Computed values

formula; symmetry; case; theory; average volume per atom [Å³/atom]; experimental value
V2KS2O; P4/mmm, tetragonal; +0.8% biaxial strain parallel to (001); PBEsol; 17.4; -
copper(II) sulfide (CuS); P63/mmc, hexagonal; -; PBEsol; 14.2; CuS (Cmcm): volume 16.71 Å³/atom (8 K, diffraction)